First-principles data

We ran hybrid DFT (HSE06) on Nb4Au (C2/m) (remark: doubtful: it includes the strain energy of another functional's geometry) and found that its heat of formation is -0.04 eV/atom.
We ran r2SCAN+D4 on a neutral Be vacancy ($\mathrm{V_{Be}}$) (site 2 of 2) in BeZnSe$_{2}$ (Cm, No. 8) (32-atom cell, from the pure elements) (remark: doubtful: it includes the strain energy of another functional's geometry) and found that its defect formation energy is 3.90 eV.
When post-perovskite magnesium metagermanate (Cmcm, No. 63) is calculated with DFT (r2SCAN), the mean atomic volume is 9.1 A^3/atom. In the lab, MgGeO3 (C2/c) shows a volume of 10.88 Å³/atom (293 K, diffraction).
We ran DFT (r2SCAN) on P substituting for O ($\mathrm{P_{O}}$) (site 1 of 6) in Zn$_{2}$BiVO$_{6}$ (P$\bar{1}$, No. 2) (1 in 24) and found that its cell spin magnetic moment is 1 μ_B and its max. atomic spin moment m$_{s}$ is 0.386 μ_B.